Calculated properties

LiMnAs (space group P4/nmm, No. 129) by PBEsol (remark: not the ground state) => density of states within about 0.4 eV of the Fermi level 0.623 states/eV per atom, spin polarisation near the Fermi level -26.38 %, largest spin moment on one atom 1.686 μB [measured: LiMnAs (tetragonal, antiferromagnetic, P4/nmm): ordered moment 3.72 μB (for Mn, 1.6 K, neutron powder diffraction)]
Ti2TaPd3Si2Ge (space group Pm, No. 6) by r2SCAN => density of states within about 0.4 eV of the Fermi level 0.535 states/eV per atom, energy of mixing from Ti2TaPd3Ge3 and Ti2TaPd3Si3 in the Amm2 structure -3.063 meV/atom